{"formula": "K3SbS4 (potassium tetrathioantimonate)", "sg": "I-43m", "xc": "HSE06 hybrid DFT", "calculated E_g (direct) [eV]": 3.50}
{"formula": "Ag2ZnSiTe4", "sg": "I-42m", "xc": "HSE06 hybrid DFT", "calculated E_g (direct) [eV]": 0.93, "calculated energy gap including spin-orbit interaction [eV]": 0.69}
{"formula": "Ba2MgB6O12", "sg": "R-3", "xc": "HSE06 hybrid DFT", "calculated E_g (direct) [eV]": 7.55}
{"formula": "Zn3In2O6", "sg": "P1", "xc": "HSE06 hybrid DFT", "calculated E_g (direct) [eV]": 2.46, "mass per unit volume [g cm⁻³]": 6.23, "formation energy ΔE_cp relative to the most competing phases [meV atom⁻¹]": 37, "experimental value": "Zn3In2O6 (lamellar, wurtzite-type ZnO slabs interspersed with InO3 lamella, R-3m): band gap 2.6 eV"}
{"formula": "ZnBeTe2", "sg": "P-4m2", "xc": "HSE06 hybrid DFT", "calculated E_g (direct) [eV]": 2.79, "calculated energy gap including spin-orbit interaction [eV]": 2.22}
{"formula": "InTeS", "sg": "Pc", "xc": "HSE06 hybrid DFT", "calculated E_g (direct) [eV]": 1.19}
{"formula": "SiF4 (silicon(IV) fluoride)", "sg": "F-43m", "xc": "HSE06 hybrid DFT", "calculated E_g (direct) [eV]": 10.14}
{"formula": "Tm3RhO6", "sg": "R-3", "xc": "HSE06 hybrid DFT", "remark": "4f levels left out", "calculated E_g (direct) [eV]": 3.88}
{"formula": "Li2InO2F", "sg": "Pmmn", "xc": "HSE06 hybrid DFT", "calculated E_g (direct) [eV]": 4.31}
{"formula": "SrP", "sg": "P-62m", "xc": "HSE06 hybrid DFT", "calculated E_g (direct) [eV]": 1.85, "mass per unit volume [g cm⁻³]": 3.48, "formation energy ΔE_cp relative to the most competing phases [meV atom⁻¹]": -35}
{"formula": "Zn2InGaO5", "sg": "P63/mmc", "xc": "HSE06 hybrid DFT", "calculated E_g (direct) [eV]": 3.06, "experimental value": "band gap 3.16 eV (powder, diffuse reflectance)"}
{"formula": "MgTeO4", "sg": "P2_1/c", "xc": "HSE06 hybrid DFT", "calculated E_g (direct) [eV]": 3.30, "calculated energy gap including spin-orbit interaction [eV]": 3.31}
{"formula": "MgAs2", "sg": "I4_122", "xc": "r2SCAN meta-GGA", "calculated E_g (direct) [eV]": 1.17}
{"formula": "KCl5", "sg": "P-1", "xc": "HSE06 hybrid DFT", "calculated E_g (direct) [eV]": 3.23}
{"formula": "Si2Se", "sg": "Cmcm", "xc": "HSE06 hybrid DFT", "calculated E_g (direct) [eV]": 0.50, "calculated energy gap including spin-orbit interaction [eV]": 0.49}
{"formula": "K2Cu(CO3)2", "sg": "Fdd2", "xc": "HSE06 hybrid DFT", "calculated E_g (direct) [eV]": 4.06}
{"formula": "weberite-type Na2Te2O7", "xc": "r2SCAN0", "calculated E_g (direct) [eV]": 4.14, "mass per unit volume [g cm⁻³]": 5.153, "formation energy ΔE_cp relative to the most competing phases [meV atom⁻¹]": -54}
{"formula": "Rb6AlSb3", "sg": "P2_1/m", "xc": "HSE06 hybrid DFT", "calculated E_g (direct) [eV]": 0.95}
{"formula": "CaLaCoNbO6", "sg": "Pc", "xc": "HSE06 hybrid DFT", "calculated E_g (direct) [eV]": 3.90}
{"formula": "calcium metagermanate wollastonite", "sg": "P-1", "xc": "HSE06 hybrid DFT", "calculated E_g (direct) [eV]": 5.55}
{"formula": "rankinite (tricalcium disilicate)", "xc": "HSE06 hybrid DFT", "calculated E_g (direct) [eV]": 6.17}
{"formula": "LiLa2RuO6", "sg": "P2_1/c", "xc": "HSE06 hybrid DFT", "calculated E_g (direct) [eV]": 2.53}
{"formula": "CaAl2Sb2O7", "sg": "R32", "xc": "HSE06 hybrid DFT", "calculated E_g (direct) [eV]": 4.65}
{"formula": "La3VO6", "sg": "Cmc21", "xc": "HSE06 hybrid DFT", "calculated E_g (direct) [eV]": 2.59, "mass per unit volume [g cm⁻³]": 5.88, "formation energy ΔE_cp relative to the most competing phases [meV atom⁻¹]": 55}